DFT results

compound, symmetry, case, functional, result, experiment
2H-gallium(III) phosphide, -, "(10-10) facet, thickness t = 10.0 Å", PBEsol, γ_surf 0.75 J/m², "GaP (zinc-blende, F-43m): surface energy = 1.9 J/m² ((110) face)"
yttrium pyrogermanate, C2/m, "Ca-for-Y substitution, 1 in every 6 substituted", PBEsol, lattice parameter a 6.933 Å; b lattice parameter 9.245 Å; c-axis lattice parameter 4.965 Å; average distance from the impurity site to the 6 nearest atoms 2.379 Å; relative change in mean atomic volume 1.036 %, -
NiZnAs2Te2, Pmn2_1, -, PBE, density of states N(E) averaged over approximately E_F ± 0.4 eV 0.260 states/eV per atom, -
ordered GaAs0.75P0.25, P-43m, "neutral As monovacancy, 32-atom simulation cell", LDA, computed largest eigenvalue gap in the neighborhood of the Fermi level 0.403 eV; computed E_LUMO − E_HOMO 0.000 eV, "GaAs0.75P0.25 (alloy, F-43m): band gap = 1.72 eV (film, photoluminescence)"